First-principles data

purple plague (AuAl2) (Fm-3m), at 5 GPa by RPBE → N(E) within ~0.2 eV of EF 0.297 states/eV per atom, average band velocity magnitude at EF 10.92 10⁵ m/s, orientationally averaged unscreened plasma frequency 7.698 eV, ⟨ρλ⟩ (orientational average) 9.902 10⁻¹⁶ Ω m²
VCoSi (F-43m) by PBEsol → cell parameter a 5.375 Å, calculated density 5.901 g cm⁻³, average nearest-neighbor distance 2.327 Å
MgGeO2 (R-3m) by SevenNet-l3i5 (machine-learned potential) → formation enthalpy -1.59 eV per atom
MgBe2N2 (P-3m1), +0.5% uniaxial strain parallel to [0001] by PBEsol → cell parameter a 2.947 Å, length of lattice vector c 5.106 Å, calculated density 3.041 g cm⁻³, average nearest-neighbor distance 1.857 Å, shortest Be nearest-neighbour distance 1.768 Å, first-shell Be bond distance (max.) 1.799 Å; vs measured: unstrained MgBe2N2 (P-3m1): a = 2.955, c = 5.088 Å (diffraction)
LuRu (Pm-3m) by PET-OMAD-S (machine-learned potential) → G_Hill 52.88 GPa, E_Hill 139.9 GPa, elastic tensor component C11 218.5 GPa, elastic tensor component C12 87.90 GPa, elastic tensor component C44 45.92 GPa, VRH Poisson's ratio 0.323
quartz (SiO2) (P3_121) by PET-MAD-S 1.6 (machine-learned potential) → average volume per atom 12.6 Å3/atom; vs measured: volume 12.55 Å³/atom (diffraction)
RuSe2 (Pnnm) by PBE0 (remark: doubtful: the step to a band edge, which was taken from another method's bands, may not hold here) → computed lowest direct bandgap 2.559 eV
wurtzite ZnO (P63mc), +1.6% biaxial strain in the (0001) plane by PBEsol → conduction-band effective mass 0.13 m₀; vs measured: unstrained ZnO (wurtzite, P63mc): electron mass 0.27 m_e
MgZn2O3 (I-4m2), +3% uniaxial strain parallel to [001] by PBEsol → strain averaged over the two transverse directions -1.246 %
delafossite CuAlO2 (R-3m), at 8 GPa by vdW-DF → average volume per atom 10.1 Å3/atom; vs measured: CuAlO2 (R-3m) at ambient pressure: volume 10.04 Å³/atom (diffraction)
CrMo (Pm-3m) by PBEsol → incompressibility 279 GPa
rock-salt MgO, +1.5% [110]/[001] shear strain by PBE0@PBE → computed band gap 7.09 eV; vs measured: unstrained MgO (rock salt, Fm-3m): band gap 7.7 eV
Mg6BiSb3 (Cm) by PBEsol → average volume per atom 26.2 Å3/atom
LiC (Immm), (001) in-plane biaxial strain of +1.6% by PBEsol → polycrystalline longitudinal sound velocity 7.610 km s⁻¹, vt (polycrystal) 4.620 km s⁻¹, Debye temperature (elastic) 669.8 K
ScInN2 (R-3m) by PBEsol → harmonic mean of the directional hole effective masses 0.409 m₀, G_Hill 110.3 GPa, E_Hill 278.5 GPa, elastic tensor component C11 385.3 GPa, elastic tensor component C12 113.7 GPa
TiWCN (P4/mmm) by PBEsol → average volume per atom 9.8 Å3/atom